Q: What does WC give for AgAlS2 (silver aluminum sulfide) in R-3m, No. 166 (+2% (0001) biaxial strain)?
A: The calculated Eg is 1.75 eV.
In the lab, unstrained AgAlS2 (I-42d) shows a band gap of 3.13 eV (single crystal, room-temperature gap).

Q: What does PET-MAD-S 1.6 (machine-learned potential) give for Br2FrK in R-3m, No. 166?
A: The V/N is 43.8 Å³ per atom.

Task: estimate the PBEsol result for AlCuNi2 in Pmmm, No. 47.
Answer: resistivity ρ at 300 K 5.1 μΩ-cm

Task: estimate the LDA result for ScGe2 (scandium digermanide) in Cmcm, No. 63 (+3.6% axial strain in the [001] direction).
Answer: electronic density of states near the Fermi level (within about 0.2 eV) 0.368 states/eV per atom, strain energy per atom 11.48 meV per atom and σ (uniaxial, tension positive) 5.799 GPa

Task: estimate the r2SCAN+D4 result for Ag8F6S in R-3, No. 148.
Answer: V/N 15.7 Å³ per atom

Task: estimate the MS-PBEl result for FeNiZn2 in P4/mmm.
Answer: magnetic moment per atom 0.60 μ_B/atom

Task: estimate the r2SCAN+rVV10 result for Fe4ScTi in F-43m, No. 216 (remark: doubtful).
Answer: magnetic moment per atom 1.13 μ_B/atom

Q: What does PBEsol give for H6InNaRu in P312, No. 149?
A: The calculated Eg (direct) is 2.087 eV.

Task: estimate the r2SCAN+D3(BJ) result for ordered SnS1.5Te0.25Se0.25 in P1, No. 1.
Answer: heat of formation -0.50 eV/atom

Q: What does PET-MAD-S 1.6 (machine-learned potential) give for AgF6HfRb in P312, No. 149?
A: The heat of formation is -3.23 eV/atom.

Task: estimate the r2SCAN+rVV10 result for CoFe2Ni3Pt6 in C2/m, No. 12.
Answer: heat of formation -0.25 eV/atom

Q: What does PBEsol give for NPtSr2Zn in P4/mmm, No. 123 (in the Sr2NiZnN lattice)?
A: The resistivity ρ at 300 K is 21.0 μΩ-cm.